Computed values

With DFT (PBEsol), we obtain for CsKAgInCl6 (F-43m) an electron effective mass of 0.26 m0.
Calculations on a Ti-on-vanadium substitution (Ti_{V}) in Mo₃VN₄ (P3̄m1) (1 out of 4) with DFT (PBE) yield an energy of substitution of -1.01 eV.
With MACE-MPA-0 (machine-learned potential), we obtain for the AlCuCo(100) surface (I4mm) (7.2 Å thick film) a surface energy per unit area of 1.95 J m-2.
Measurements on Bi2Te3 (R-3m) find a = 4.383, c = 30.487 Å (tellurobismuthite, hexagonal axes). With PBE+D3(BJ), we obtain for Bi₂Te₃ (R3̄m) a cell length a of 4.387 Å and a cell parameter along the c axis of 30.26 Å.
With DFT (PBEsol), we obtain for ordered ZrSi₀.₅Ge₁.₅ (Cm) an atomic volume of 17.4 Å³ per atom.
Calculations on the γ''-FeN(110) surface (22.1 Å thick film) with DFT (r2SCAN) (remark: doubtful) yield a surface energy per unit area of 1.80 J m-2.
Measurements on TaS2 (P63/mmc) find a work function of 5.6 eV. Calculations on a sheet of 2H-TaS2 (P63/mmc) (2 layers) with MS2 yield a workfunction of 6.10 eV.
Calculations on ordered Sb₂S₁.₅Te₁.₅ (C2/m) with PET-MAD-S 1.6+D3(BJ) (machine-learned potential) yield a Voigt–Reuss–Hill shear modulus of 17.56 GPa, a VRH-averaged elastic modulus E of 43.95 GPa and an isotropic Poisson ratio (VRH) of 0.251.
With DFT (PBE), we obtain for the AlGaPSb(112̄0) surface (R3m) (6.2 Å thick film) (remark: doubtful: it includes the strain energy of another functional's geometry) a surface energy per unit area of 0.56 J m-2.
Calculations on the (100) surface of WMo5 (P2/m) (10.8 Å film) with DFT (r2SCAN) yield a workfunction of 3.98 eV.
With DFT (PBE), we obtain for a Mo-on-Mn substitution (Mo_{Mn}) (site 1 of 3) in Mn₅O₈ (C2/m) (1 out of 10) a cell spin magnetic moment of 9 μ_B and a largest local spin magnetic moment μ_spin of 3.612 μ_B.
With WC, we obtain for the Sr₃As₄(010) surface (Fdd2) (13.3 Å thick film) (remark: doubtful: it includes the strain energy of another functional's geometry) a surface energy per unit area of 0.54 J m-2.
Calculations on ordered TaAs₀.₅P₀.₅ (Imm2) with PET-OMat-S (machine-learned potential) yield a bulk modulus B_0 of 190 GPa.
With DFT (PBEsol), we obtain for In substituting for Ge in Sn2GeSiO8 (P2) (1 in 4) a cell length a of 4.536 Å, a lattice parameter b of 5.508 Å, a cell parameter along the c axis of 4.970 Å, a ⟨d⟩ from the doped site to its 6 NNs of 2.093 Å and a relative change in mean atomic volume of 2.414 %.
In the lab, bulk TiO2 (rutile, P42/mnm) shows a smallest direct gap of 3.2 eV. Calculations on the rutile TiO₂(001) surface (P4₂/mnm) (4.4 Å thick film) with hybrid DFT (HSE06) yield a theoretical min. direct gap of 3.014 eV.
Calculations on Si2GeC (P3m1) with rev-vdW-DF2 (remark: doubtful: it includes the strain energy of another functional's geometry) yield a mixing energy relative to SiC and SiGe in the P63mc structure of 473.8 meV per atom.